Computed values

compound; symmetry; theory; remark; result; measured
Cs3Te; I-42m; r2SCAN+rVV10; -; "maximum on-site magnetic moment 0.06 Bohr magnetons; magnetic polarization J 0.02 T; abs(P(EF)) 99 %"; -
Ta2Fe4ZnGe; P4/mmm; r2SCAN+rVV10; -; "maximum on-site magnetic moment 1.94 Bohr magnetons; magnetic polarization J 0.00 T; abs(P(EF)) 0.0 %; magnetic energy difference ΔE = E_other − EFM (lowest-energy other order) -18 meV per magnetic atom"; -
VO(OH); Pc; r2SCAN+D4; -; "maximum on-site magnetic moment 1.53 Bohr magnetons; magnetic polarization J 0.71 T; magnetic energy difference ΔE = E_other − EFM (lowest-energy other order) 12 meV per magnetic atom"; -
Lu2CoBe2B6; Cmmm; DFT-r2SCAN; the magnetic order is undecided; "maximum on-site magnetic moment 0.63 Bohr magnetons; magnetic polarization J 0.06 T; abs(P(EF)) 4 %; magnetic energy difference ΔE = E_other − EFM (lowest-energy other order) 0.0 meV per magnetic atom"; -
Mn3As2; Pn-3m; r2SCAN+rVV10; -; "maximum on-site magnetic moment 3.96 Bohr magnetons; magnetic polarization J 0.00 T; magnetic energy difference ΔE = E_other − EFM (lowest-energy other order) -363 meV per magnetic atom"; Mn3As2 (C2/m): ordered moment = 4.48 μB (for Mn, give or take 0.13, the largest of four Mn sites, at 3 K, by neutron diffraction, on a powder), saturation moment per atom = 0.1938 μB (magnetometry)
Co3Te4; C2/m; r2SCAN+rVV10; -; "maximum on-site magnetic moment 1.17 Bohr magnetons; magnetic polarization J 0.00 T; abs(P(EF)) 0.0 %; magnetic energy difference ΔE = E_other − EFM (lowest-energy other order) -59 meV per magnetic atom"; -
KMoO3; Pm-3m; DFT-r2SCAN; the magnetic order is undecided; "maximum on-site magnetic moment 0.08 Bohr magnetons; magnetic polarization J 0.03 T; abs(P(EF)) 4 %; magnetic energy difference ΔE = E_other − EFM (lowest-energy other order) 0.0 meV per magnetic atom"; -
Lu2FeN3; Immm; DFT-r2SCAN; -; "maximum on-site magnetic moment 2.17 Bohr magnetons; magnetic polarization J 0.00 T; magnetic energy difference ΔE = E_other − EFM (lowest-energy other order) -186 meV per magnetic atom"; -
Li2TiS2; P-3m1; DFT-r2SCAN; the magnetic order is undecided; "maximum on-site magnetic moment 1.38 Bohr magnetons; magnetic polarization J 0.00 T"; -
Ba2EuS6; C2; DFT-r2SCAN; the magnetic order is undecided; "maximum on-site magnetic moment 6.84 Bohr magnetons; magnetic polarization J 0.35 T; magnetic energy difference ΔE = E_other − EFM (lowest-energy other order) 0.0 meV per magnetic atom"; -
ThTc2; Fd-3m; DFT-r2SCAN; -; "maximum on-site magnetic moment 0.53 Bohr magnetons; magnetic polarization J 0.23 T; abs(P(EF)) 25 %; magnetic energy difference ΔE = E_other − EFM (lowest-energy other order) 20 meV per magnetic atom"; -
Y2ScRuC4; Immm; DFT-r2SCAN; -; "maximum on-site magnetic moment 0.10 Bohr magnetons; magnetic polarization J 0.02 T; abs(P(EF)) 2 %; magnetic energy difference ΔE = E_other − EFM (lowest-energy other order) 1 meV per magnetic atom"; -
layered LiTiO2; R-3m; DFT-r2SCAN; the magnetic order is undecided; "maximum on-site magnetic moment 0.65 Bohr magnetons; magnetic polarization J 0.00 T; abs(P(EF)) 0.0 %; magnetic energy difference ΔE = E_other − EFM (lowest-energy other order) -3.5 meV per magnetic atom"; -
CrSeCl; Pmma; r2SCAN+rVV10; -; "maximum on-site magnetic moment 2.67 Bohr magnetons; magnetic polarization J 0.00 T; magnetic energy difference ΔE = E_other − EFM (lowest-energy other order) -95.4 meV per magnetic atom"; -
LuCo4In; F-43m; DFT-r2SCAN; -; "maximum on-site magnetic moment 1.83 Bohr magnetons; magnetic polarization J 0.87 T; abs(P(EF)) 57 %; magnetic energy difference ΔE = E_other − EFM (lowest-energy other order) 43 meV per magnetic atom"; saturation moment per atom = 0.5717 μB (single crystal, 5 K, SQUID magnetometry)
FeN4; Fd-3m; DFT-r2SCAN; -; "maximum on-site magnetic moment 2.33 Bohr magnetons; magnetic polarization J 0.14 T; abs(P(EF)) 100 %; magnetic energy difference ΔE = E_other − EFM (lowest-energy other order) 93 meV per magnetic atom"; -